{"formula": "Ta4Nb4C7P", "sg": "Imm2", "xc": "rev-vdW-DF2", "remark": "doubtful: it includes the strain energy of another functional's geometry", "formation energy [eV/atom]": -0.3}
{"formula": "ordered Hf0.5Zr0.5Si", "case": "(100)-cut slab, approximately 11 Å thick, indexed in the ordered unit cell, with Ta on the outermost Zr sites", "xc": "GGA-PBE", "density of states within about 0.2 eV of the Fermi level [states/eV per atom]": 0.440}
{"formula": "Fe2S3", "sg": "R-3c, rhombohedral", "case": "(0001) slab, 9.1 Å thick film", "xc": "r2SCAN+rVV10", "remark": "doubtful", "density of states within about 0.2 eV of the Fermi level [states/eV per atom]": 1.023}
{"formula": "NbTa3Si4C8", "sg": "I-4m2, tetragonal", "xc": "GGA-PBEsol", "calculated band gap [eV]": 0.0}
{"formula": "rh-In2O3", "case": "(0001) slab, 9.7 Å thick film", "xc": "HSE06@PBE", "electron affinity [eV]": 4.7, "experiment": "In2O3 (Ia-3): electron affinity = 4.5 eV"}
{"formula": "MgTa2O6", "sg": "P42/mnm", "xc": "GGA-PBEsol", "lattice constant a [Å]": 4.728, "lattice constant c [Å]": 9.181, "density [g/cm³]": 7.802, "mean distance to the nearest neighbour [Å]": 1.991, "shortest distance between two atoms [Å]": 1.975, "experiment": "a = 4.719, c = 9.213 Å (polycrystal, X-ray diffraction)"}
{"formula": "AuNaO2", "sg": "C2/m, monoclinic", "xc": "MACE-MPA-0 (machine-learned potential)", "volume [Å³/atom]": 14}
{"formula": "cuprite Cu2O", "case": "Hg-on-Cu substitution (Hg_Cu), 1 out of 16", "xc": "HSE", "remark": "doubtful", "net spin moment of the cell [μB]": 0.000, "largest spin moment on one atom [μB]": 0.000}
{"formula": "cubic Heusler GaMn3", "case": "Fe-on-Mn substitution (Fe_Mn) (next to 8 Mn), 1 out of 24", "xc": "MACE-MPA-0 (machine-learned potential)", "remark": "not the ground state", "substitution energy [eV]": -0.1}
{"formula": "2H-WTe2", "case": "freestanding sheet, 1-layer", "xc": "GGA-PBE", "calculated smallest direct gap [eV]": 1.133}
{"formula": "PtNi2", "sg": "Immm", "case": "(001) surface, 15.5 Å film", "xc": "MEAM (force field)", "surface energy [J/m2]": 1.7}
{"formula": "VHfO4", "sg": "Cmmm, orthorhombic", "case": "neutral Hf-on-vanadium antisite (Hf_V), periodic cell with 24 atoms", "xc": "GGA-PBE", "density of states within about 0.4 eV of the Fermi level [states/eV per atom]": 0.339, "spin polarisation near the Fermi level [%]": 98.46, "net spin moment of the cell [μB]": 3, "largest spin moment on one atom [μB]": 1.000}
{"formula": "GeSi2N4", "sg": "Pm, monoclinic", "xc": "HSE06@PBE", "calculated widest gap near the Fermi level [eV]": 5.207, "calculated gap between filled and empty levels [eV]": 5.207}
{"formula": "LaLuTaAsO8", "sg": "Cm", "xc": "MACE-MPA-0 (machine-learned potential)", "bulk modulus [GPa]": 157}
{"formula": "CrF3", "sg": "R-3c, rhombohedral", "case": "(10-10) slab, 7.1 Å thick film", "xc": "GGA-PBEsol", "ionization energy [eV]": 6.2}
{"formula": "In5NP3As", "sg": "Imm2, orthorhombic", "case": "(010) slab, 6.1 Å thick film", "xc": "GGA-PBEsol", "ionization energy [eV]": 4.8}
{"formula": "PbSb2O6-type CaSb2O6", "sg": "P-31m", "case": "(11-20) surface, 5.3 Å film", "xc": "GGA-PBE", "ionization energy [eV]": 6.9}
{"formula": "GeP", "case": "sheet", "xc": "PBEsol+D3", "electron affinity [eV]": 3.9}
{"formula": "InGa2As3", "sg": "I-4m2", "case": "(100) surface, 4.2 Å film", "xc": "RPBE", "electron affinity [eV]": 3.5}
{"formula": "fluorite-type LaH2", "sg": "Fm-3m", "case": "(110) surface, 7.9 Å film", "xc": "r²SCAN", "remark": "doubtful: it includes the strain energy of another functional's geometry", "surface energy [J/m2]": 0.9}
{"formula": "1T-PtSe2", "case": "freestanding sheet, 2 monolayers", "xc": "GGA-PBE", "remark": "doubtful: it includes the strain energy of another functional's geometry", "cleavage energy [J/m2]": -0.2}
{"formula": "Mn2Mg3O5", "sg": "C2/m, monoclinic", "case": "neutral Mn-on-Mg antisite (Mn_Mg) (site 2 of 2), 30-atom host supercell, chemical potentials taken from the elemental phases", "xc": "GGA-PBEsol", "remark": "not the ground state; doubtful", "formation energy [eV]": 3.3}
{"formula": "Ga2In2S3Se", "sg": "P3m1, trigonal", "case": "neutral Ga-on-In antisite (Ga_In) (next to 1 In and 3 Se), 32-atom supercell at +1.5% (0001) epitaxial strain", "xc": "PBE+D3(BJ)", "calculated widest gap near the Fermi level [eV]": 0.597, "calculated gap between filled and empty levels [eV]": 0.597}
{"formula": "CdHgSe2", "sg": "P-4m2", "xc": "Stillinger-Weber (force field)", "elastic Debye temperature [K]": 205.3}
{"formula": "Ru2LaAs2", "sg": "I4/mmm, tetragonal", "xc": "r²SCAN", "formation energy [eV/atom]": -0.9}
{"formula": "In3P2Sb", "sg": "I-4m2, tetragonal", "case": "(100) slab, 6.6 Å thick film", "xc": "r2SCAN+D3(BJ)", "ionization energy [eV]": 4.9}
{"formula": "hexagonal Pd2Si", "xc": "MACE-MPA-0 (machine-learned potential)", "volume [Å³/atom]": 14, "experiment": "volume = 13.94 Å³/atom (diffraction)"}
{"formula": "Sn4GeSeTe4", "sg": "R3m, rhombohedral", "case": "(11-20) slab, 8.7 Å thick film", "xc": "HSE", "calculated smallest direct gap [eV]": 1.238}
{"formula": "Sb2SSeI2", "sg": "Pmn2_1, orthorhombic", "case": "neutral interstitial H (H_i), periodic cell with 24 atoms", "xc": "DFT-LDA", "remark": "doubtful: the moment doesn't fit the electron count, so bands are partly filled on this k-mesh", "calculated widest gap near the Fermi level [eV]": 1.088, "calculated gap between filled and empty levels [eV]": 0.000}
{"formula": "ordered Ge0.125Sn0.875", "sg": "P-43m, cubic", "case": "neutral Sn vacancy (V_Sn) (next to 4 Sn), periodic cell with 32 atoms", "xc": "RPBE", "density of states within about 0.4 eV of the Fermi level [states/eV per atom]": 0.324}
{"formula": "Hg3Cd3Se5Te", "sg": "P3m1, trigonal", "xc": "GGA-PBEsol", "bulk modulus [GPa]": 49}
{"formula": "ordered Ge1.5Si1.5N4", "sg": "R-3m, rhombohedral", "case": "S-on-N substitution (S_N) (next to 3 Ge and 1 Si), 1 out of 16", "xc": "GGA-PBE", "remark": "doubtful", "net spin moment of the cell [μB]": 0.101, "largest spin moment on one atom [μB]": 0.012}